First-principles data

CuIn3SnP4 (R3m) by r2SCAN+rVV10 -> volume 26.0 Å³ per atom
monoclinic NaTa2Se6 (C2/m, No. 12) by r2SCAN -> volume 26.8 Å³ per atom
tetragonal MgBeTe2 (I-42d, No. 122) by r2SCAN+rVV10 -> calculated least direct gap 2.47 eV
Cs2KBiF6 (Fm-3m) by r2SCAN+rVV10 -> volume 21.5 Å³ per atom [experimental value: volume 21.83 Å³/atom (diffraction)]
orthorhombic Sr3Al2Ge2 (Immm, No. 71) by r2SCAN -> density 3.87 g/cm³, energy above competing phases -55 meV/atom, cohesive energy 3.51 eV/atom, states at Fermi level 0.27 per eV per atom
AgCu3TiS4 (P-43m) by PBE -> net moment 0.00 μB per atom
R-niobia by HSE06 -> calculated band gap 3.73 eV [experimental value: Nb2O5 (phase not stated): band gap 3.49 eV (approximate)]
NaLiUF8 (I-4) by r2SCAN+U -> energy of formation -3.31 eV per atom